Calculations on Au4CdRb2Te4 (C222) with r2SCAN+rVV10 yield a volume of 33.0 Å^3/atom.
Calculations on Dy5Tl4 (P63/mcm) with PBE yield a volume of 28.1 Å^3/atom.
With HSE06, we obtain for CuK2Se4Ta (Fddd) a volume of 30.3 Å^3/atom. Measurements on CuK2Se4Ta (Fddd) find a volume of 28.92 Å³/atom (293 K, diffraction).
Calculations on Na2Pt2In (C2/c) with r2SCAN yield a volume of 22.1 Å^3/atom.
Calculations on PtBi2 (platinum dibismuthide) (I4/mmm) with PBE yield a volume of 25.8 Å^3/atom. Measurements on PtBi2 (Pa-3) find a volume of 25.08 Å³/atom (diffraction).
Calculations on LiMg2NiO4 (P4/mmm) with r2SCAN+U yield a volume of 8.8 Å^3/atom.
Calculations on geikielite (MgTiO3) (R-3) with r2SCANh yield a volume of 10.2 Å^3/atom. Experiment gives it a volume of 10.26 Å³/atom (diffraction).
Calculations on Cs2O4Zn3 (Ibam) with HSE06 yield a volume of 17.4 Å^3/atom.
With r2SCAN, we obtain for ErPtSb (F-43m) a volume of 23.2 Å^3/atom.
With PBE, we obtain for Os4Si2Zr3 (P-62m) a volume of 16.7 Å^3/atom.
Calculations on ordered MgSe0.2S0.8 (R-3m) with r2SCANh yield a volume of 18.1 Å^3/atom.
Calculations on BiO8Pt2Sc (C2/m) with r2SCAN yield a volume of 12.0 Å^3/atom.
With r2SCANh, we obtain for ordered SrHf0.5Zr0.5O3 (Fm-3m) a volume of 14.0 Å^3/atom.
Calculations on O4PbZn2 (Cmmm) with r2SCAN yield a volume of 12.3 Å^3/atom.
Calculations on MnNi2Sb2Ti (I-42d) with PBE yield a volume of 17.5 Å^3/atom.
With r2SCAN+rVV10, we obtain for ordered Hf0.5Ti0.5F4 (C2/c) a volume of 12.2 Å^3/atom.